| formula | symmetry | system | measured | theory | remark | result |
|---|---|---|---|---|---|---|
| strontium silver telluride (SrAg2Te2) | I4/mmm | - | - | rSCAN | doubtful: it includes the strain energy of another functional's geometry | heat of formation -0.8 eV/atom |
| Ag4AlGa | P321 | - | - | r2SCAN-L | - | average DOS within approximately ±0.4 eV of the Fermi level 0.295 states/eV per atom |
| platinum(IV) fluoride | I4_1md | - | PtF4 (Fdd2): formation enthalpy = -681.2 kJ/mol (at 298 K, by solution calorimetry) | DFT (PBEsol) | doubtful: two programs disagree under PBEsol | heat of formation -1.2 eV/atom |
| cesium thorium bromide (Cs2ThBr6) | Fm-3m | - | - | hybrid DFT (HSE06) | - | theoretical E_gap 5.5 eV |
| Sr2As5P | Cm | - | - | MACE-MPA-0 (machine-learned potential) | - | heat of formation -0.6 eV/atom |
| gadolinium palladium silicide (GdPd2Si) | Pnma | (100) surface plane, 3.7 Å thick layer | - | HISS | doubtful: it includes the strain energy of another functional's geometry | γ_surf 1.6 J/m2 |
| Ta2SnO6 | C2/m | (110) surface, 10.6 Å film | - | DFT (PBEsol) | - | theoretical smallest valence-to-conduction band gap at the same k-point 2.688 eV |
| Hf2S3 | C2/m | - | - | DFT (r2SCAN) | - | cell volume per atom 20 A^3/atom |